Computed values

Re2LaSiC in Cmcm by SevenNet-l3i5 (machine-learned potential) → mean atomic volume 17 Å³ per atom
TiGeO4 in Cmmm by GLLB-SC → computed E_g (direct) 3.072 eV
BiSbTe3 in C2/m by LDA (remark: doubtful) → DOS within ~0.2 eV of E_F 0.060 states/eV per atom
ordered W0.25Mo0.75S1.25Se0.75 in Cm, +2.4% (100) biaxial strain by MACE-MPA-0+D3(BJ) (machine-learned potential) → elastic strain energy 17.60 meV per atom, mean in-plane stress σ_∥ (positive = tensile) 5.951 GPa
Mn3Ni6InGa2 in P-3m1, +1.2% biaxial strain in the (0001) plane by PBE → a-axis length 4.204 Å, c-axis lattice parameter 10.19 Å, theoretical density 8.214 g/cm3, nearest-neighbor distance averaged over all atoms 2.479 Å, shortest center-to-vertex distance in the Mn coordination polyhedron 2.455 Å, maximum first-shell bond length around manganese 2.988 Å
ScLaBiFeO6 in R3, +1.5% uniaxial strain along [0001] by r²SCAN (remark: not the ground state) → mean transverse normal strain -0.253 %
Si2GeO6 in C222, -1.2% (100) biaxial strain by HSE06@PBE → computed E_g 6.4 eV
Pb3Sn3C4Ge2 in P3m1 by rev-vdW-DF2 → ΔE_f 0.9 eV atom⁻¹
CoNiCu2 intermetallic in Pmm2, +1% [100] uniaxial strain by EAM (force field) → elastic strain energy 0.610 meV per atom, σ (uniaxial, tension positive) 1.659 GPa
ceria in I4_1/amd by PBEsol → computed E_g (direct) 1.836 eV [experiment: CeO2 (fluorite, Fm-3m): smallest direct gap = 3.37 eV (powder, diffuse reflectance)]
α-quartz silica, at 3 GPa by r²SCAN → mean atomic volume 12 Å³ per atom [experiment: SiO2 (P3221) at ambient pressure: volume = 12.56 Å³/atom (298 K, diffraction)]
Ga2AsBi in P-4m2, -2.25% (110) biaxial strain by PBE+D3(BJ) → elastic strain energy 7.147 meV per atom, mean in-plane stress σ_∥ (positive = tensile) -1.927 GPa
manganese gallium nitride in P4/mmm, -1.5% (001) biaxial strain by PBEsol (remark: not the ground state) → magnetization M 0.0 Bohr magnetons per atom
CdCl2 in Pnnm by PBEsol → theoretical density 4.169 g/cm3, nearest-neighbor distance averaged over all atoms 2.597 Å, a-axis length 5.964 Å, cell parameter along the b axis 6.318 Å, c-axis lattice parameter 3.875 Å, average distance from the Cd site to its 6 nearest neighbors 2.623 Å [experiment: CdCl2 (R-3m): density = 4.08 g/cm³]
ordered Ge0.2Si0.8C in P3m1 by PBE → theoretical density 3.757 g/cm3, nearest-neighbor distance averaged over all atoms 1.904 Å, a-axis length 3.126 Å, c-axis lattice parameter 12.80 Å, average distance from the Ge site to its 4 nearest neighbors 1.955 Å
Cd2SSe in P3m1, +2.25% biaxial strain in the (0001) plane, other dimensions held by HSE06@PBE → computed E_g (direct) 1.548 eV